First-principles data

BaLaNi2Sb2 (space group P-3m1)
functional: AM05
atomic volume: 24.9 Å³ per atom

ordered Sn1.5Si0.5Pb3 (space group R3m)
functional: DFT (r2SCAN)
atomic volume: 37.6 Å³ per atom

SrPt2ZnCd (space group I-4m2)
functional: r2SCAN+SOC
atomic volume: 21.2 Å³ per atom

ordered AuAlSe1.5S0.5 (space group Pm)
functional: r2SCAN+D3(BJ)
atomic volume: 24.6 Å³ per atom

MgYPd4 (space group F-43m)
functional: DFT (PBEsol)
atomic volume: 17.3 Å³ per atom

Ca6Mg2C (space group Fm-3m)
functional: SOGGA
atomic volume: 31.2 Å³ per atom

MgSi2SrZn (space group I-4m2)
functional: WC
atomic volume: 20.3 Å³ per atom

SnSe (stannous selenide) (space group Fmm2), under 2 GPa pressure
functional: rVV10
atomic volume: 28.3 Å³ per atom
experiment: SnSe (Fm-3m) at ambient pressure: volume 27.27 Å³/atom (diffraction)

BGa2Ir3 (space group Pmm2)
functional: DFT (PBEsol)
atomic volume: 13.1 Å³ per atom

Mg4Pt3AuAlGa (space group P1)
functional: HISS
atomic volume: 17.7 Å³ per atom

NbAs (niobium monoarsenide) (space group P4/nmm)
functional: DFT (r2SCAN)
atomic volume: 17.5 Å³ per atom
experiment: NbAs (I41md): volume 17.39 Å³/atom (diffraction)

HfGe2 (hafnium digermanide) (space group Cmcm)
functional: optB88-vdW
atomic volume: 18.6 Å³ per atom
experiment: volume 18.03 Å³/atom (diffraction)

GaLaSiY (space group Amm2)
functional: DFT (r2SCAN)
atomic volume: 25.0 Å³ per atom

BaBrClH (space group Pm), under 2 GPa pressure
functional: SevenNet-l3i5 (machine-learned potential)
atomic volume: 26.2 Å³ per atom

Pd2Zn3 (space group R-3m)
functional: r2SCAN+D3(BJ)
atomic volume: 13.7 Å³ per atom

AuInTe4 (space group C2/m), ε_biax = +3% in the (001) plane
functional: PET-OMat-S (machine-learned potential)
remark: doubtful: the cell's symmetry or starting geometry may have kept it from a lower structure
atomic volume: 30.2 Å³ per atom